CdCo2Ge (Fm-3m)
functional: PET-OMat-S (machine-learned potential)
elastic constant C11: 166.8 GPa
elastic constant C12: 130.1 GPa
elastic constant C44: -10.06 GPa

In4As3Sb (I-42m)
functional: PET-OMAD-S (machine-learned potential)
formation energy: -0.16 eV per atom

CaMg2Bi2 (P-3m1), under 2 GPa pressure
functional: WC
mean electron effective mass: 0.28 electron masses

purple plague (AuAl2), under biaxial strain of +1.6% in the (110) plane
functional: DFT-r2SCAN
volume: 18.4 Å³ per atom
lab value: unstrained AuAl2 (Fm-3m): volume 18.00 Å³/atom (diffraction)

hcp Zn, +2.4% biaxial strain in (0001), no Poisson relaxation
functional: DFT-PBEsol
resistivity times mean free path, ρλ (along c): 6.815 10⁻¹⁶ Ω m²
energy relative to the unstrained cell: 11.54 meV/atom
mean in-plane stress, positive in tension: 4.606 GPa

B2 TiRu, under 9 GPa pressure
functional: DFT-r2SCAN
density of states within about 0.2 eV of the Fermi level: 0.239 states/eV per atom
mean Fermi velocity: 7.014 10⁵ m/s

SnN3 (R-3m)
functional: DFT-r2SCAN
remark: without LO-TO splitting
highest zone-center phonon frequency: 1019 cm⁻¹

zinc-blende AlP (F-43m), -1.6% biaxial strain in the (110) plane
functional: DFT-PBEsol
computed smallest direct gap: 3.176 eV
lab value: unstrained AlP (zincblende, F-43m): smallest direct gap 3.63 eV (4 K, optical)

RuB2 (Fddd)
functional: PET-OMAD-S (machine-learned potential)
remark: without LO-TO splitting
highest zone-center phonon frequency: 699 cm⁻¹

β-Mg2Si
functional: PBEsol on HSE06 bands+SOC
electron mobility at 300 K (mean over directions): 518.3 cm²/(V s)
electron mobility at 300 K (along the stress): 518.3 cm²/(V s)
electron mobility at 300 K (across the stress, on average): 518.3 cm²/(V s)
hole mobility at 300 K (mean over directions): 156.5 cm²/(V s)
hole mobility at 300 K (along the stress): 156.5 cm²/(V s)
hole mobility at 300 K (across the stress, on average): 156.5 cm²/(V s)
lab value: electron mobility 400 cm²/(V s) (298 K), hole mobility 65 cm²/(V s) (300 K, Hall mobility)

PdAg2Sn (Fm-3m)
functional: DFT-PBEsol
volume: 17.3 Å³ per atom

fluorite-type LuH2 (Fm-3m)
functional: DFT-r2SCAN
resistivity at 300 K: 14.0 μΩ cm
lab value: resistivity 9.3 μΩ cm (cubic fluorite, 295 K, four-probe resistivity)

W
functional: DFT-r2SCAN
resistivity at 300 K: 5.1 μΩ cm
lab value: resistivity 5.5 μΩ cm (293 K)

HfTaC2 (P4/mmm)
functional: PW91
density of states within about 0.4 eV of the Fermi level: 0.259 states/eV per atom

InBN2 (P-4m2), -1% biaxial strain in the (001) plane
functional: DFT-PBEsol
transverse speed of sound in a polycrystal: 4.211 km/s
elastic Debye temperature: 654.4 K

Nb
functional: DFT-r2SCAN
density of states within about 0.4 eV of the Fermi level: 1.346 states/eV per atom
Drude plasma energy (mean over directions): 9.246 eV
resistivity times mean free path, ρλ (mean over directions): 3.978 10⁻¹⁶ Ω m²
lab value: plasma energy 7.21 eV (from infrared Drude fit, optical), product of resistivity and mean free path 3.7 10⁻¹⁶ Ω m² (the empirical constant of Goodman and Kuhn)